Calculated properties

DFT-PBE run on wolframite-type ScTaO4, under uniaxial strain of +3% in the [001] direction finished: volume = 12.1 Å³/atom
DFT-PBE run on Ba2CaCr10Cd in Immm, orthorhombic finished: volume = 21.4 Å³/atom
SevenNet-l3i5 (machine-learned potential) run on PtCoCu2 in R3m finished: volume = 12.7 Å³/atom
DFT (LDA) run on Ti2AlC MAX phase in P63/mmc, at 3 GPa finished: volume = 13.1 Å³/atom
DFT-PBE run on Al3B5C in Amm2, orthorhombic, biaxially strained by +3% in the (001) plane finished: volume = 9.2 Å³/atom
SCAN run on CaB2PtO6 in R-3, +0.5% biaxial strain in the (10-10) plane finished: volume = 10.7 Å³/atom
SevenNet-0 (machine-learned potential) run on WC-type NbN, biaxially strained by +0.75% in the (0001) plane finished: volume = 11.2 Å³/atom; vs experiment: unstrained NbN (P-6m2): volume 10.44 Å³/atom (diffraction)
CHGNet 0.3.0 (machine-learned potential) run on ZnF2 in Pbcn, orthorhombic finished: volume = 12.0 Å³/atom; vs experiment: ZnF2 (P42/mnm): volume 11.55 Å³/atom (diffraction)
GFN1-xTB (tight binding) run on ordered Sn0.125Si0.875 in Pm, monoclinic finished: volume = 23.0 Å³/atom
r2SCAN+D3(BJ) run on Sr2CuO2Br2 in I4/mmm, tetragonal finished: volume = 19.5 Å³/atom; vs experiment: volume 19.50 Å³/atom (diffraction)
DFT-PBE run on MgCdZnO3 in P3m1, trigonal, under uniaxial strain of -0.75% in the [1-100] direction finished: volume = 11.0 Å³/atom
PBE+D3(BJ) run on NaSbTe2 in R-3m, rhombohedral, under uniaxial strain of +3.6% in the [0001] direction finished: volume = 31.4 Å³/atom